Q: What does GGA-PBEsol give for intermetallic Lu3ScAg4 (Im-3m) (constrained to the ScCd3Ag4 lattice)?
A: The N(E_F) is 0.580 states/eV per atom.

Q: What does GGA-PBEsol give for PbOsAs2 (R3m) (at 4 GPa)?
A: The mean atomic volume is 24.2 Å³/atom.

Q: What does HSE06@PBE give for a free-standing 2D crystal of cadmium iodide?
A: The IP is 6.95 eV.

Q: What does rSCAN give for antiperovskite PbSr3O (Pm-3m)?
A: The B_0 is 46 GPa.

Q: What does GGA-PBEsol give for B2Te5 (I4/m) (remark: doubtful)?
A: The average ε_∞ is 18.10 and the n_avg (long-wavelength limit, mean over directions) is 4.254.

Task: estimate the HSEsol result for cadmium lead phosphide (CdPbP2) (P-4m2) (at a pressure of 2 GPa).
Answer: calculated energy gap 0.00 eV

Task: estimate the r²SCAN result for yttrium scandium gallium oxide (YScGa2O6) (P-3m1).
Answer: average electron effective mass 0.37 m_e

Task: estimate the HSE03 result for magnesium germanium nitride (P3m1).
Answer: calculated smallest valence-to-conduction band gap at the same k-point 1.234 eV
As measured, MgGeN2 (Pna21) has a band gap of 4.28 eV (film, optical transmittance).

Task: estimate the PET-OMat-S (machine-learned potential) result for indium gallium aluminum nitride (InGa3AlN5) (R3m).
Answer: heat of formation -0.54 eV per atom

Task: estimate the r²SCAN result for hafnium titanium niobium nitride (HfTiNb2N4) (P2/m).
Answer: unit cell dimension a 5.353 Å, lattice parameter b 3.104 Å, lattice parameter c 5.434 Å, mass density 9.123 g/cm3, mean nearest-neighbor separation 2.172 Å and interaxial angle β in the conventional cell 109.3 degrees

Q: What does PBE+D3(BJ) give for demicheleite-(Cl) (BiSCl) (Pnma)?
A: The mass density is 6.054 g/cm3, the mean nearest-neighbor separation is 2.730 Å, the unit cell dimension a is 7.779 Å, the lattice parameter b is 3.987 Å, the lattice parameter c is 9.780 Å and the mean distance between the chlorine site and the 2 closest atoms is 2.920 Å.
Experimentally, it has a density of 6.04 g/cm³ (298 K, X-ray) and a = 7.751, b = 3.995, c = 9.992 Å (diffraction, on the paper's own axes).

Task: estimate the GGA-PBEsol result for Sc2YN3 (P-3m1) (+0.5% biaxial strain in the (0001) plane).
Answer: density of states within about 0.2 eV of the Fermi energy 0.028 states/eV per atom, strain-induced change in total energy 0.748 meV/atom and mean biaxial stress (tension positive) 2.150 GPa